* WOI3 [No. 136]: r2SCAN+U+rVV10 and HSE06 electronic dielectric constant 7.59, ε_ionic 13.3, n 2.75, refractive index anisotropy (Δn) 0.526, sub-bandgap reflectance 0.218, electronic polarizability 25.0 Å³ per formula unit
* Ca2Mn2Si4O11(OH)4·2H2O [No. 5]: r2SCAN+U and HSE06 electronic dielectric constant 2.79, ε_ionic 4.39, n 1.67, refractive index anisotropy (Δn) 0.068, sub-bandgap reflectance 0.063, electronic polarizability 30.1 Å³ per formula unit [expt.: Ca2Mn2(Si4O11(OH)2)(OH)2(H2O)2 (ruizite): refractive index = 1.715 (at 589 nm, middle principal value)]
* GeO2 [No. 9]: r2SCAN meta-GGA electronic dielectric constant 2.61, ε_ionic 2.39, n 1.62, refractive index anisotropy (Δn) 0.007, sub-bandgap reflectance 0.055, electronic polarizability 4.04 Å³ per formula unit [expt.: GeO2 (P42/mnm): electronic permittivity = 4.4 (along c); GeO2 (amorphous): refractive index = 1.607 (at 589 nm); GeO2 (hexagonal, P3121): size of the birefringence = 0.04]
* zincblende CdSe [No. 216]: HSE06 hybrid DFT electronic dielectric constant 6.08, n 2.47, refractive index anisotropy (Δn) 0.000, sub-bandgap reflectance 0.179, electronic polarizability 8.52 Å³ per formula unit [expt.: CdSe (P63mc): size of the birefringence = 0.0195 (single crystal, at 2600 nm); CdSe (wurtzite, P63mc): electronic permittivity = 6.1 (directional average), refractive index = 2.57 (single crystal)]
* LiUO3 [R3c]: r2SCAN+U and HSE06 electronic dielectric constant 4.33, ε_ionic 20.4, n 2.08, refractive index anisotropy (Δn) 0.067, sub-bandgap reflectance 0.123, electronic polarizability 8.04 Å³ per formula unit
* Ca4TeSe3 [No. 13]: HSE06 hybrid DFT electronic dielectric constant 5.19, n 2.28, refractive index anisotropy (Δn) 0.003, sub-bandgap reflectance 0.152, electronic polarizability 30.4 Å³ per formula unit
* TaV(PO4)3 [No. 161]: HSE06 hybrid DFT electronic dielectric constant 3.30, n 1.82, refractive index anisotropy (Δn) 0.053, sub-bandgap reflectance 0.084, electronic polarizability 23.9 Å³ per formula unit
* 1T-PtS2 [No. 164]: r2SCAN and r2SCAN+rVV10 electronic dielectric constant 14.9, ε_ionic 1.28, n 3.86, refractive index anisotropy (Δn) 1.031, sub-bandgap reflectance 0.347, electronic polarizability 11.0 Å³ per formula unit
* FeTa2O6 [No. 136]: HSE06 hybrid DFT electronic dielectric constant 4.86, n 2.21, refractive index anisotropy (Δn) 0.096, sub-bandgap reflectance 0.141, electronic polarizability 14.1 Å³ per formula unit [expt.: refractive index = 2.3 (tapiolite, at 589 nm)]
* Mg2VO2(BO3) [No. 55]: r2SCAN+U and HSE06 electronic dielectric constant 3.35, ε_ionic 5.63, n 1.83, refractive index anisotropy (Δn) 0.108, sub-bandgap reflectance 0.086, electronic polarizability 8.96 Å³ per formula unit
* BaSrPdF6 [No. 41]: HSE06 hybrid DFT electronic dielectric constant 2.35, n 1.53, refractive index anisotropy (Δn) 0.031, sub-bandgap reflectance 0.044, electronic polarizability 11.2 Å³ per formula unit
* NaMg4V3O12 [No. 122]: r2SCAN meta-GGA electronic dielectric constant 3.46, ε_ionic 5.27, n 1.86, refractive index anisotropy (Δn) 0.072, sub-bandgap reflectance 0.090, electronic polarizability 24.3 Å³ per formula unit